DFT (LDA) gives SnTaMoS6 (P3m1) a volume of 18.6 Å3/atom.
DFT (PBEsol) predicts that SnPbSi4CGe5 (R3) (+0.8% equibiaxial strain in (0001)) has a volume of 21.5 Å3/atom.
Stillinger-Weber (force field) predicts that Cd7ZnSeTe7 (R3m) (+1% biaxial strain in the (0001) plane) has a volume of 32.8 Å3/atom.
rVV10 gives C5H5FBrN (P21/m) (at 3 GPa) a volume of 10.2 Å3/atom.
DFT (PBEsol) predicts that MoAlGe (I4mm) has a volume of 14.9 Å3/atom.
hybrid DFT (HSE06) gives A15 V3Sn (-2.4% uniaxial strain parallel to [111]) a volume of 14.8 Å3/atom. In the lab, unstrained V3Sn (Pm-3n) shows a volume of 15.44 Å³/atom (diffraction).
MEAM (force field) gives PdCu (R-3m) (external pressure of 9 GPa) a volume of 12.4 Å3/atom. Measurements on PdCu (Pm-3m) at ambient pressure find a volume of 13.34 Å³/atom (diffraction).
rVV10 gives NbMoWReSe8 (Pmm2) a volume of 21.4 Å3/atom.